TlBrO3 (R3m, rhombohedral) by rev-vdW-DF2 => calculated density 6.24 g/cm^3
BaHfSe3 (Pnma, orthorhombic) by r²SCAN+rVV10 => ΔE for loss of solid elemental Se 2.10 eV per Se atom, weight loss as selenium in the first decomposition step 10.7 %
Rb2O (P21/c) by r²SCAN => enthalpy of formation -1.03 eV/atom; vs experiment: Rb2O (Fm-3m): formation enthalpy -1.1405 eV/atom (constant-enthalpy free-energy fit from 298 K)
KBa4Sb3O (I4/mcm) by r²SCAN => atomic volume 36.8 Å3/atom
In2TeCl6 (Fm-3m, cubic) by r²SCAN+rVV10 => calculated density 3.79 g/cm^3, energy relative to the most stable decomposition products 398 meV atom⁻¹, E_coh per atom 2.64 eV/atom
C2Cl6 (C2/m) by r²SCAN+rVV10 => enthalpy of formation -0.30 eV/atom
AgCu(NO2)2 (C2/m, monoclinic) by r²SCAN => net magnetic moment μ 0.00 μ_B/atom
K3NaMo2O8 (P-3m1) by HSE06 => computed E_g^dir 6.08 eV
NbFe2Co4Al (P4/mmm) by r²SCAN => atomic volume 12.3 Å3/atom
LiBaAs (P-6m2) by r²SCAN => atomic volume 27.2 Å3/atom
Rb6As2Te7 (P-1) by r²SCAN+rVV10 => O2 uptake by weight in the first reaction step 2.5 %
MnFe2O2F4 (Pnnm, orthorhombic) by r²SCAN+U => maximum altermagnetic spin splitting 0.02 eV, average altermagnetic spin splitting 0.001 eV, altermagnetic (AM) stabilisation energy ΔE = min(E_non-AM) − min(E_AM) 15.0 meV per magnetic atom
NaAlS2 (Pna2_1, orthorhombic) by r²SCANh => net magnetic moment μ 0.00 μ_B/atom
Li2CrO2 (Immm, orthorhombic) by r²SCAN => enthalpy of formation -2.03 eV/atom
Ca5SiSb2 (R-3m, rhombohedral) by diffusion Monte Carlo on cohesion (with LDA's fixed nodes) => cohesive energy E_coh from diffusion quantum Monte Carlo 3.21 eV/atom
InAl(BO3)2 (R-3, rhombohedral) by r²SCAN => calculated density 4.72 g/cm^3, energy relative to the most stable decomposition products -8 meV atom⁻¹, E_coh per atom 6.17 eV/atom
LiMgAlF6 (P4_2nm, tetragonal) by r²SCAN => enthalpy of formation -3.72 eV/atom
Na2GeP2 (Ibam) by r²SCAN => calculated density 2.60 g/cm^3, energy relative to the most stable decomposition products 34 meV atom⁻¹, E_coh per atom 2.95 eV/atom
TiIrP (Pnma, orthorhombic) by PBE => atomic volume 14.1 Å3/atom
Na6Cu9(PO4)8 (P-1, triclinic) by r²SCAN => enthalpy of formation -1.91 eV/atom
LuGaTeO6 (P312, trigonal) by HSE06 => atomic volume 11.9 Å3/atom
NaCl-type sodium bromide by HSE06 => computed band gap 5.50 eV; vs experiment: band gap 7.5 eV (rock-salt, approximate)
Mg3Sn (Pm-3m, cubic) by r²SCAN => calculated density 3.60 g/cm^3, energy relative to the most stable decomposition products 51 meV atom⁻¹, E_coh per atom 2.24 eV/atom, Fermi-level density of states 0.34 per eV per atom
half-Heusler TiPdSn by PBE => calculated density 7.56 g/cm^3, energy relative to the most stable decomposition products -67 meV atom⁻¹, E_coh per atom 4.64 eV/atom
CaLa2Pt2 (P4/mbm, tetragonal) by PBE => enthalpy of formation -0.95 eV/atom
CsIr2As2 (I4/mmm, tetragonal) by r²SCAN => atomic volume 24.1 Å3/atom
CoSiTe (P21/c) by r²SCAN => bulk modulus B 120 GPa
potassium hexafluorobismuthate (P4_2/mcm, tetragonal) by r²SCAN => atomic volume 17.6 Å3/atom; vs experiment: KBiF6 (P-4c2): volume 17.33 Å³/atom (diffraction)
inverse perovskite Sc3AlN by PBE => calculated density 3.39 g/cm^3, energy relative to the most stable decomposition products -108 meV atom⁻¹, E_coh per atom 5.29 eV/atom, Fermi-level density of states 0.49 per eV per atom
CrMnB2 (Amm2, orthorhombic) by r²SCAN => largest site-resolved magnetic moment 2.35 Bohr magnetons, magnetization 0.00 T, magnitude of the spin polarisation of the Fermi-level density of states 0.0 %, lowest energy among non-FM spin configurations, referenced to FM -28 meV per magnetic atom
vanadium dioxide (I4/m, tetragonal) by r²SCAN+U => enthalpy of formation -2.40 eV/atom; vs experiment: VO2 (alpha, monoclinic, P21/c): formation enthalpy -717.6 kJ/mol (298 K)
Ni3CoO4 (Pm-3m, cubic) by HSE06 => computed E_g^dir 4.00 eV